Simulation summary

| crystal | symmetry | case | functional | remark | result | measured |
|---|---|---|---|---|---|---|
| beta-TiCu3 | - | - | r2SCAN meta-GGA | - | density of states within about 0.4 eV of the Fermi level 0.561 states/eV per atom | - |
| ZrTiTe4 | C2/m | - | vdW-DF2 | doubtful: it includes the strain energy of another functional's geometry | formation energy -0.72 eV per atom | - |
| RbCN | R3m, no. 160 | - | HSE06 hybrid DFT | - | formation energy -0.28 eV per atom | RbCN (Fm-3m): formation enthalpy -117 kJ/mol (298.15 K) |
| galena (lead(II) sulfide) | Fm-3m, no. 225 | - | DFT (PBEsol) | - | formation energy -0.57 eV per atom | formation enthalpy -100.4 kJ/mol (298 K) |
| BaMg2Sb2 | I4/mmm | - | DFT-LDA | - | median energy of the optical transitions 2.835 eV | - |
| Cu2Al | Pnma, no. 62 | - | r2SCAN meta-GGA | - | density of states within about 0.4 eV of the Fermi level 0.232 states/eV per atom | - |
| L12 PtCo3 | - | - | r2SCAN meta-GGA | - | density of states within about 0.4 eV of the Fermi level 0.869 states/eV per atom; spin polarisation near the Fermi level -72.04 %; largest spin moment on one atom 2.042 μB | - |
| Ag2ScInS4 | I-4, no. 82 | (1+1) SL | DFT (PBEsol) | - | formation energy -0.76 eV per atom | - |
| Fe4Al3Si | P4/mmm, no. 123 | - | DFT (PBEsol) | - | magnetic moment 0.20 μB per atom | - |
| RuWCo2 | Pmm2, no. 25 | (1+1) SL | PET-OMat-S (machine-learned potential) | - | formation energy 0.01 eV per atom | - |
| ZrSnS4 | C2/m, no. 12 | - | r²SCAN+rVV10 | - | onset of strong absorption (10 per μm) 1.895 eV; reflectance at 589 nm 33.21 %; refractive index at 589 nm 3.492; extinction coefficient at 589 nm 0.856; refractive index at 193 nm 2.445; extinction coefficient at 193 nm 2.309 | - |
| Ba2PtCuBiSb | P-6m2 | 1 + 1 superlattice | r2SCAN meta-GGA | - | density of states within about 0.4 eV of the Fermi level 0.419 states/eV per atom | - |
| cubic perovskite BaNbO3 | Pm-3m | - | DFT-LDA | - | density of states within about 0.4 eV of the Fermi level 0.250 states/eV per atom | - |
| CMo2 | P-3m1, no. 164 | - | HSE06 hybrid DFT | - | density of states within about 0.4 eV of the Fermi level 0.414 states/eV per atom | - |
| Mg2GeSiN4 | I-4 | - | PET-OMat-S (machine-learned potential) | - | formation energy -0.90 eV per atom | - |
| Gd2VAsO8 | Pmma, no. 51 | (2+2) SL | optB88-vdW+U+SOC | - | magnetic moment 1.16 μB per atom | - |
| RaN2 | C2/c, no. 15 | - | PET-MAD-S 1.6 (machine-learned potential) | - | volume 20.5 Å³ per atom | - |
| indium vanadate-V | - | - | DFT (PBEsol) | - | volume 11.0 Å³ per atom | InVO4 (Cmcm): volume 13.53 Å³/atom (diffraction) |
| Er2BiSe | R-3m, no. 166 | - | HSE06 hybrid DFT | - | magnetic moment 1.52 μB per atom | - |
| Ta3W3Au2 | R-3 | 2 + 2 superlattice | DFT-LDA | - | density of states within about 0.4 eV of the Fermi level 0.916 states/eV per atom | - |
| LiLa2AuO2S2 | P-4m2, no. 115 | - | MACE-MPA-0+D3(BJ) (machine-learned potential) | - | formation energy -2.38 eV per atom | - |
| Cd4CoCu3 | P4/mmm | - | r2SCAN meta-GGA | - | computed band gap 0.00 eV | - |
| HfZrNi2Si4 | P4mm, no. 99 | - | r²SCAN+rVV10 | - | volume 14.9 Å³ per atom | - |
| Zr2WSi2 | P4/mbm, no. 127 | - | DFT-LDA | doubtful: it includes the strain energy of another functional's geometry | formation energy -0.79 eV per atom | - |
| CsKBa2Sb2 | P-3m1, no. 164 | (1+1) SL | r2SCAN meta-GGA | - | computed band gap 0.72 eV | - |
| Mo3MnIn2C2 | P3m1 | - | DFT (PBEsol) | - | formation energy -0.07 eV per atom | - |
| fergusonite lutetium niobate | - | - | SevenNet-l3i5+D3(BJ) (machine-learned potential) | - | formation energy -3.17 eV per atom | - |
| Mo2RuPtSi2 | P2_1/c, no. 14 | (2+2) SL | HISS | doubtful: the cell isn't fully relaxed | computed band gap 0.00 eV | - |
| Nb2Mo2C3 | R3m, no. 160 | (4+4) SL | r²SCAN+SOC | doubtful: it includes the strain energy of another functional's geometry | formation energy -0.36 eV per atom | - |
| HfTiInGa | P4mm | - | DFT (PBEsol) | - | volume 18.0 Å³ per atom | - |
| VPdIr2Pt2 | C2/m, no. 12 | (1+1) SL | MACE-MPA-0 (machine-learned potential) | - | formation energy -0.17 eV per atom | - |
| CrW3 | Immm, no. 71 | - | PBEsol+DMFT | - | largest lasting moment of a d shell in the paramagnet 0.122 μB; largest instantaneous moment of a d shell 1.874 μB; mass enhancement of the quasiparticles 1.105 | - |